Computed values

## SrB4O7 (#5)
G0W0 with the Bethe-Salpeter equation (from r2SCAN) results
remark: estimated for the indirect exciton, with the direct one at 9.94 eV
calculated G0W0+BSE optical gap: 9.50 eV
experiment: SrB4O7 (orthorhombic Pmn21): optical gap = 10.33 eV (optical absorption edge)

## C20H18O2N4 (C2/m)
G0W0 with the Bethe-Salpeter equation (from r2SCAN) results
remark: estimated for the indirect exciton, with the direct one at 2.05 eV
calculated G0W0+BSE optical gap: 1.84 eV